First-principles data

crystal & space group & system & theory & calculated band gap [eV] & experimental value \\
\hline
vacancy-ordered double perovskite Br$_6$Cs$_2$Te & Fm$\bar{3}$m & on the lattice of Cs2TeCl6 & DFT-HSE06 & 2.51 & unstrained Br6Cs2Te (Fm-3m): optical gap 1.9 eV (powder, absorption edge) \\
KPZn & P6$_3$/mmc & on the lattice of RbZnP & DD-RSH-CAM & 1.41 & - \\